DFT results

KCd2Zn2Sb3 [P63/mmc] was studied in r²SCAN+rVV10, where its modulus of elasticity in shear equals 16 GPa and its modulus of elasticity in tension equals 42 GPa.

Hg3Au2S4 [I222] (no spin) was studied in r²SCAN+rVV10, where its modulus of elasticity in shear equals 8 GPa and its modulus of elasticity in tension equals 24 GPa.

VMoAl6 [P4/mmm] (NSP calculation) was studied in r²SCAN, where its modulus of elasticity in shear equals 94 GPa and its modulus of elasticity in tension equals 230 GPa.

ZrPtGa [Pnma] was studied in GGA-PBE, where its modulus of elasticity in shear equals 48.9 GPa and its modulus of elasticity in tension equals 132 GPa.

Li2AgNbO4 [Pmn2_1] was studied in r²SCAN, where its modulus of elasticity in shear equals 21.1 GPa and its modulus of elasticity in tension equals 57 GPa.

CuGaSnSe4 [I-4] was studied in r²SCAN+rVV10, where its modulus of elasticity in shear equals 24 GPa and its modulus of elasticity in tension equals 61 GPa.

Within r²SCAN, NbOs2B6 [Cmcm] is found to have a modulus of elasticity in shear of 244.7 GPa and a modulus of elasticity in tension of 583 GPa.

ZrWCoB6 [Pmma] was studied in r²SCAN, where its modulus of elasticity in shear equals 186 GPa and its modulus of elasticity in tension equals 458 GPa.

Nb2MoAu2 [I4/mmm] was studied in r²SCAN, where its modulus of elasticity in shear equals 72 GPa and its modulus of elasticity in tension equals 194 GPa.

Zr2CS MAX phase was studied in GGA-PBE, where its modulus of elasticity in shear equals 114 GPa and its modulus of elasticity in tension equals 278 GPa.

CuRhS2 [P3m1] was studied in r²SCAN, where its modulus of elasticity in shear equals 38 GPa and its modulus of elasticity in tension equals 103 GPa.

Within r²SCAN+rVV10, HgSiF6 [R-3] is found to have a modulus of elasticity in shear of 17 GPa and a modulus of elasticity in tension of 45 GPa.

Measurements on TiB2 (P6/mmm) find a shear modulus of 241 GPa (ceramic, ultrasonic velocity) and a Young's modulus of 565 GPa (polycrystal, 293 K, evaluated trend of published measurements). Within r²SCAN, AlB2-type TiB2 [P6/mmm] is found to have a modulus of elasticity in shear of 266.5 GPa and a modulus of elasticity in tension of 596 GPa.

Within r²SCAN, Pd2AgSn [Fm-3m] is found to have a modulus of elasticity in shear of 26 GPa and a modulus of elasticity in tension of 74 GPa.

NaCrSe2 [R-3m] was studied in r²SCAN, where its modulus of elasticity in shear equals 35 GPa and its modulus of elasticity in tension equals 85 GPa.

Within r²SCAN, Co5Ni [P4/mmm] is found to have a modulus of elasticity in shear of 77 GPa and a modulus of elasticity in tension of 205 GPa.

As measured, Li3PS4 (amorphous) has a Young's modulus of 23 GPa (75Li2S-25P2S5 glass, approximate, ultrasonic velocities). Within r²SCAN, Li3PS4 [P6_3mc] is found to have a modulus of elasticity in shear of 13 GPa and a modulus of elasticity in tension of 35 GPa.

In experiments on ZrTiO4 (alloy, Pbcn), the Young's modulus is 161 GPa (impulse excitation on ceramics of several porosities). Within GGA-PBE, ZrTiO4 [P2/c] is found to have a modulus of elasticity in shear of 68 GPa and a modulus of elasticity in tension of 177 GPa.

Re2CoRu [Pmm2] was studied in r²SCAN, where its modulus of elasticity in shear equals 187 GPa and its modulus of elasticity in tension equals 472 GPa.

Within r²SCAN, ScAlSi [Cmcm] is found to have a modulus of elasticity in shear of 73 GPa and a modulus of elasticity in tension of 177 GPa.

EuBe2As2 [P-3m1] was studied in r²SCAN, where its modulus of elasticity in shear equals 49.1 GPa and its modulus of elasticity in tension equals 120 GPa.

Within r²SCAN, LuCuSn [P6_3mc] is found to have a modulus of elasticity in shear of 61.1 GPa and a modulus of elasticity in tension of 149 GPa.

Within GGA-PBE, BeZrO2S [C222_1] is found to have a modulus of elasticity in shear of 97 GPa and a modulus of elasticity in tension of 246 GPa.

CaP2N4 [Ama2] was studied in r²SCAN, where its modulus of elasticity in shear equals 99 GPa and its modulus of elasticity in tension equals 244 GPa.